First-principles data

[SevenNet-0+D3(BJ) (machine-learned potential)] trigonal Te (P3121), +1% biaxial strain in the (10-10) plane (remark: doubtful): lowest optical-branch frequency at the BZ center (negative for an imaginary mode) = 38.69 cm^-1
[GGA-PBE] orthorhombic Sn3SiGe2 (Imm2) (remark: doubtful): DOS within ~0.2 eV of EF = 0.104 states/eV per atom
[PBE+D3(BJ)] monoclinic SnPtS2Se2 (P2/m): volumetric mass density = 6.883 g/cm³, average nearest-neighbour interatomic distance = 2.480 angstrom, length of lattice vector a = 5.412 angstrom, unit-cell edge length b = 3.733 angstrom, lattice constant c = 6.400 angstrom, conventional unit-cell parameter β = 91.08 °
[TPSS] L12 MgAg3, under biaxial strain of +1% in the (001) plane: cell volume per atom = 18 A^3/atom [lab value: unstrained MgAg3 (Pm-3m): volume 17.34 Å³/atom (diffraction)]
[HSE06@PBE] beta-NaHSO4, [100], [010] shear strain component = +2.4%: theoretical band gap = 7.8 eV
[WC] cubic Li2S, under biaxial strain of +1% in the (001) plane: cell volume per atom = 16 A^3/atom [lab value: unstrained Li2S (Fm-3m): volume 15.62 Å³/atom (diffraction)]
[PBE0@PBE] hexagonal ordered W0.75Mo0.25Se2 (P-6m2): theoretical Eg^dir = 2.453 eV
[LDA] defect chalcopyrite CdAl2Te4: ε(0) = 11
[rev-vdW-DF2] hexagonal Ge2Sb2Te5 (P-3m1), +1% uniaxial strain along [1-100]: theoretical Eg^dir = 0.195 eV [lab value: unstrained Ge2Sb2Te5 (hexagonal, P-3m1): optical gap 0.5 eV]
[GGA-PBEsol] rhombohedral Rb4HgP2 (R-3m): directionally averaged hole effective mass (harmonic mean) = 1.779 m_0, GH = 7.67 GPa, Hill-averaged Young's modulus = 19.85 GPa, c11 = 27.65 GPa, c12 = 10.23 GPa
[EAM (force field)] cubic W6PtAl (Pm-3): cell volume per atom = 17 A^3/atom
[GGA-PBE] LiAg3 (I4/mmm), +0.5% biaxial strain in the (001) plane: cell volume per atom = 17 A^3/atom